Calculated properties

1. bridgmanite (MgSiO3) in Pnma, (001) surface, 4.8 Å film: HSE06@PBE theoretical smallest direct gap 5.313 eV; vs measured: bulk MgSiO3 (enstatite, Pbca): band gap 8.8 eV (300 K, normal-incidence specular reflectance)
2. SrCaPCl (110) surface in #123, 12.1 Å film: PBEsol+D3(BJ) theoretical smallest direct gap 0.722 eV
3. wurtzite AlSb (10-10) surface in #186, 7.5 Å film: SCAN theoretical smallest direct gap 1.325 eV; vs measured: bulk AlSb (zincblende, F-43m): smallest direct gap 2.39 eV (at zone centre, extrapolated to 0 K)
4. Al2PAs in R3m, (11-20) surface, 9.9 Å film: HSE06@PBE theoretical smallest direct gap 2.002 eV
5. hafnium oxide HfO2 in #61: DFT (PBEsol) theoretical smallest direct gap 3.863 eV; vs measured: HfO2 (monoclinic, P21/c): smallest direct gap 5.61 eV (powder, 300 K, diffuse reflectance)
6. 1T-HfS2, nanosheet, 3 layers: PBE0@PBE theoretical smallest direct gap 3.673 eV
7. Sc2Ge2S5 in #164, nanosheet, 2 layers: LAK theoretical smallest direct gap 1.392 eV
8. In3PAsSb (100) surface in #44, 8.9 Å film: r2SCAN meta-GGA theoretical smallest direct gap 0.938 eV
9. Ag2Cu3Cl4Br in R3m, (11-20) surface, 3.9 Å film: DFT-LDA theoretical smallest direct gap 1.048 eV
10. indium sulfide InS in #160, nanosheet, 1 layer: HSE06@PBE theoretical smallest direct gap 2.719 eV; vs measured: bulk InS (β, orthorhombic): smallest direct gap 2.58 eV
11. SiO2 (100) surface in #33, 10.2 Å film: HSE06@PBE theoretical smallest direct gap 4.205 eV; vs measured: bulk SiO2 (P42/mnm): optical gap 8.75 eV (single crystal, 290 K, optical absorption threshold)
12. tin silicide SnSi3 in #156, (11-20) surface, 6.0 Å film, hydrogen-capped: LAK theoretical smallest direct gap 2.830 eV